ordered Hf₀.₅Zr₀.₅V₅ (space group C2/m) by HSE06 hybrid DFT => cell volume per atom 14.7 Å³ per atom
GdSiO (space group C2/m) by r2SCAN meta-GGA => cell volume per atom 17.8 Å³ per atom
KTlO2 (space group R3m) by GGA-PBEsol => cell volume per atom 15.8 Å³ per atom
Ba₃SrTa₂O₉ (space group P3̄m1), (101̄0) plane strained biaxially by +1.2% by GGA-PBEsol => cell volume per atom 15.6 Å³ per atom [expt.: unstrained Ba3SrTa2O9 (P63/mmc): volume 16.34 Å³/atom (diffraction)]
CrB-type YSi, (100) plane strained biaxially by -1.5% by MACE-MPA-0 (machine-learned potential) => cell volume per atom 21.2 Å³ per atom
Ti₃RhZn₂ (space group P4mm) by vdW-DF3-opt1 => cell volume per atom 14.9 Å³ per atom
ordered Sn₀.₅Ge₀.₂Si₀.₃ (space group Imm2) by r2SCAN meta-GGA => cell volume per atom 27.7 Å³ per atom
SrCaAuSb (space group I4̄m2) by r2SCAN meta-GGA => cell volume per atom 28.5 Å³ per atom
CuInSe₂ (space group P3m1) by DFT-LDA => cell volume per atom 23.6 Å³ per atom [expt.: CuInSe2 (I-42d): volume 24.30 Å³/atom (293 K, diffraction)]
SrRuIrGa₂ (space group I4̄m2) by PET-OMat-S (machine-learned potential) => cell volume per atom 19.7 Å³ per atom
2H-SnS₂ (space group P3̄m1) by r2SCAN+D3(BJ) => cell volume per atom 23.0 Å³ per atom
LaCu₂Ag₃ (space group P6/mmm) by BLYP => cell volume per atom 20.8 Å³ per atom
ordered Ga₀.₅Al₀.₅Sb (space group P3m1), uniaxial [0001] strain of +1% by HSE06 hybrid DFT => cell volume per atom 29.3 Å³ per atom
PtNiSi (space group P3m1), uniaxial [11̄00] strain of +2.4% by MACE-MPA-0 (machine-learned potential) => cell volume per atom 13.8 Å³ per atom
BaIn₂Ga₂ (space group I4/mmm), under 4 GPa by MS1 => cell volume per atom 24.0 Å³ per atom
Pt2Mo-type VNi2 (space group Immm), +3% uniaxial strain along [001] by HSE12s => cell volume per atom 11.0 Å³ per atom [expt.: unstrained VNi2 (Immm): volume 11.57 Å³/atom (diffraction)]
kagome-staircase Ni₃V₂O₈ by r2SCAN meta-GGA => cell volume per atom 10.5 Å³ per atom [expt.: volume 10.70 Å³/atom (299 K, diffraction)]
Zn4Sn3GeN8 (space group P1), at 10 GPa by GGA-PBEsol => cell volume per atom 12.1 Å³ per atom
MgZn2Te3 (space group P3m1) by r2SCAN meta-GGA => cell volume per atom 30.2 Å³ per atom
Y₃PdIn₂Al₃ (space group P6̄2m) by GGA-PBEsol => cell volume per atom 21.3 Å³ per atom
MgZn₅Te₆ (space group P3m1), (101̄0) plane strained biaxially by +0.8% by GGA-PBEsol => cell volume per atom 29.0 Å³ per atom
In₂As₂STe₅ (space group R3m) by DFT-LDA => cell volume per atom 26.8 Å³ per atom
SrZnCu₂As₂ (space group P3̄m1) by HSE06 hybrid DFT => cell volume per atom 18.6 Å³ per atom
InGa₅Se₅S (space group Cm), under 1 GPa by HSE06+D3(BJ) => cell volume per atom 23.2 Å³ per atom